First-principles data

Task: estimate the WC result for LaMnSi [P4/nmm].
Answer: density of states within about 0.4 eV of the Fermi energy 0.827 states/eV per atom, spin polarization ratio near the Fermi energy -47.06 % and maximum site-projected spin moment 1.932 Bohr magnetons
Measurements on LaMnSi (P4/nmm) find an ordered moment of 3.27 μB (for Mn, at 1.4 K, by neutron diffraction, on a polycrystal).

Q: What does r²SCAN give for Nb-site Zr (Zr(Nb)) in TaNbCN [#156] (with 11.1% zirconium)?
A: The density of states within about 0.4 eV of the Fermi energy is 0.377 states/eV per atom.

Task: estimate the GGA-PBEsol result for C15 CaPd2 [Fd-3m].
Answer: density of states within about 0.4 eV of the Fermi energy 0.504 states/eV per atom

Task: estimate the GGA-PBE result for elemental silver.
Answer: density of states within about 0.4 eV of the Fermi energy 0.311 states/eV per atom, arithmetic mean of the Voigt and Reuss shear moduli 27.76 GPa, VRH-averaged elastic modulus E 75.57 GPa, elastic modulus C11 110.3 GPa, elastic modulus C12 81.03 GPa and elastic modulus C44 42.52 GPa
When it is measured, the shear modulus is 30.3 GPa (293 K, isotropic aggregate), the Young's modulus is 82.7 GPa (fcc), the C11 is 122 GPa (cubic, single crystal, 298 K, adiabatic), the C12 is 90 GPa (fcc, single crystal) and the C44 is 45.4 GPa (fcc, single crystal, 298 K, adiabatic).

Task: estimate the GFN1-xTB (tight binding) result for Si3CGe2 [#8].
Answer: density of states within about 0.4 eV of the Fermi energy 0.082 states/eV per atom

Task: estimate the GGA-PBE result for Sb substituting for Si in LiRh2Si2 [P4/mbm] (1 in 12).
Answer: density of states within about 0.4 eV of the Fermi energy 0.307 states/eV per atom

Q: What does r²SCAN+D3(BJ) give for N substituting for S (site 1 of 4) in TaNb3S4Se4 [P3m1] (25% N)?
A: The density of states within about 0.4 eV of the Fermi energy is 0.528 states/eV per atom.

Task: estimate the optB86b-vdW result for Zn-site Ag (Ag(Zn)) in LiZn3 [#194] (with 16.7% silver).
Answer: density of states within about 0.4 eV of the Fermi energy 0.271 states/eV per atom